| Crystal | Symmetry | System | Functional | Remark | Result | lab value |
|---|---|---|---|---|---|---|
| W3MoS4Se4 | Pm, No. 6 | neutral Se-on-W antisite defect (site 1 of 3), 24-atom cell, from the pure elements | PBE+D3(BJ) | - | formation energy E_f 5.5 eV | - |
| SnGe5C6 | Cm, No. 8 | - | DFT-r2SCAN | - | volume 13 Å3/atom | - |
| IrWO5 | Amm2 | (110) surface, 6.8 Å film | SevenNet-l3i5 (machine-learned potential) | - | surface energy 1.0 J/m² | - |
| Pb4CdTe5(110) surface | I4/m, No. 87 | 7.1 Å film | DFT-PBEsol | - | EA 3.4 eV | - |
| WMo3N2(010) surface | Imm2, No. 44 | 4.2 Å film | DFT-PBE | - | surface energy 1.9 J/m² | - |
| Al4SbAs3 | P-43m | - | DFT-r2SCAN | - | unit cell dimension a 5.805 angstrom | - |
| Mg5S3Se2(11-20) surface | R3m, No. 160 | 6.2 Å film | DFT-HSE06 | - | EA 2.9 eV | - |
| CrI2 | Cmc21, No. 36 | - | r2SCAN+rVV10 | - | magnetic moment 1.3 μB/atom | - |
| WMoSe4 | Pmmn, No. 59 | 2D sheet, 2 layers | r2SCAN+D3(BJ)-ATM | - | EA 3.9 eV | - |
| GaAlAsSb | Pmm2, No. 25 | substitutional Ti impurity at the Al site, under -3% of biaxial strain in the (001) plane ({001} on the underlying tetragonal axes), 12.5% Ti | PW91 | - | total magnetization of the cell 0.931 μB; largest atomic spin magnetic moment 0.668 μB | - |
| orthorhombic PtSi(001) surface | - | 9.0 Å film | PET-OMat-S (machine-learned potential) | - | surface energy 1.4 J/m² | - |
| Cs3AlO3 | P21/c, No. 14 | - | DFT-PBEsol | - | calculated largest gap near EF 2.535 eV; calculated HOMO-LUMO gap 2.535 eV | - |
| CuAl3(010) surface | C2/m, No. 12 | 5.6 Å film | DFT-PBE | doubtful: it includes the strain energy of another functional's geometry | surface energy 1.1 J/m² | - |
| CoNiSi2 | Pmc21, No. 26 | substitutional Sn impurity at the Si site (next to 4 Co, 2 Ni and 2 Si), 1 in 16 | MACE-MPA-0 (machine-learned potential) | - | energy of substitution 1.6 eV | - |
| ZrN | P63/mmc, No. 194 | - | DFT-PBE | - | near-Fermi-level density of states (DOS, window half-width ≈ 0.2 eV) 0.334 states/eV per atom; ⟨vF⟩ 5.810 10⁵ m/s | - |
| TiMoN2 | P-3m1 | (11-20) surface, 9.9 Å film | DFT (LDA) | - | mean nearest-neighbor separation 2.059 angstrom; z_max − z_min of the slab's atomic positions 8.322 angstrom; shortest interatomic contact 1.998 angstrom | - |
| RuPtAl2 | Fm-3m, No. 225 | - | DFT-r2SCAN | - | unit cell dimension a 6.006 angstrom | - |
| Si3C(11-20) surface | R3m, No. 160 | 6.6 Å film | PET-OMAD-S (machine-learned potential) | - | surface energy 1.0 J/m² | - |
| In3Al2As2Sb3 | Imm2 | (100) surface, 4.4 Å film | DFT-PBE | - | surface energy 0.4 J/m² | - |
| proustite (Ag3AsS3) | - | - | DFT-PBEsol | - | unit cell dimension a 10.63 angstrom; c lattice constant 8.783 angstrom | a = 10.816, c = 8.695 Å (proustite, 299 K, X-ray diffraction) |
| AuGaAl | P4mm | (110) surface, 12.9 Å film | optB88-vdW | doubtful: it includes the strain energy of another functional's geometry | surface energy 0.7 J/m² | - |
| Zn5S3Se2 | R3m | (11-20) surface, 3.9 Å film | DFT-PBEsol | - | IP 6.0 eV | - |
| Mg3CuAg4 | C222, No. 21 | - | PET-OMAD-S (machine-learned potential) | - | volume 17 Å3/atom | - |
| MgO | Fm-3m | (001) surface, 8.4 Å film | PBE+D3 | - | IP 5.1 eV | MgO (Fm-3m): ionisation energy 6.7 eV (MIES) |
| YScAl2O6 | R32 | - | DFT-PBE | - | mean clamped-ion dielectric constant 4.444; direction-averaged n(0) 2.108; birefringence n∥ − n⊥ relative to the optic axis -0.060 | - |
| Zr2GeSiO8 | I-4, No. 82 | substitutional Ta impurity at the Zr site (site 1 of 2), 1 in 8 | DFT-PBEsol | doubtful: it includes the strain energy of another functional's geometry | energy of substitution 3.5 eV | - |
| Ta3NbN4O4 | Cm, No. 8 | substitutional Mo impurity at the Ta site (site 1 of 3), 1 in 12 | DFT-r2SCAN | - | unit cell dimension a 13.01 angstrom; cell length b 3.860 angstrom; c lattice constant 6.726 angstrom; average of the 6 shortest interatomic distances from the doping site 2.034 angstrom; volumetric strain based on volume per atom -0.202 % | - |
| RuFe2Ni(110) surface | P4/mmm, No. 123 | 8.4 Å film | DFT-PBE | - | E_vac − EF 4.7 eV | - |
| H2NiO2 | P-3m1 | - | r2SCAN+rVV10 | - | largest atomic spin magnetic moment 1.686 μB | ordered moment 2 μB (beta, brucite type, powder, for Ni, neutron diffraction) |
| MgZn4S4Se | Cm, No. 8 | neutral vacant S site (site 3 of 4), 30-atom cell | DFT-PBEsol | - | average outward breathing displacement of the defect's nearest neighbours -0.231 angstrom; displacement d_max of the most displaced host atom 0.535 angstrom | - |
| 2H-Ag(0001) surface | - | 9.5 Å film | DFT-r2SCAN | - | surface energy 0.9 J/m² | Ag (Fm-3m): mean surface energy 1.14 J/m² |
| In5PAs4 | I-4m2, No. 119 | - | DFT-PBEsol | without LO-TO splitting | ω_max(Γ) 299 cm^-1 | - |